First-principles data

DFT-PBEsol run on tetragonal HfAc2N2Te2 in I4/mmm finished: bulk modulus = 79 GPa
DFT-PBEsol run on tetragonal Lu2PN2 in I4/mmm (remark: without LO-TO splitting) finished: maximum zone-center phonon frequency (no LO-TO splitting) = 520 cm^-1
r2SCAN+rVV10 run on tetragonal InSnO4 in I-4m2, -2.4% biaxial strain in the (110) plane finished: calculated band-gap energy = 0.00 eV
DFT-PBEsol run on hexagonal SnCoNb in P-62m finished: volume per atom = 15.9 A^3/atom [measured: SnCoNb (F-43m): volume 17.57 Å³/atom (diffraction)]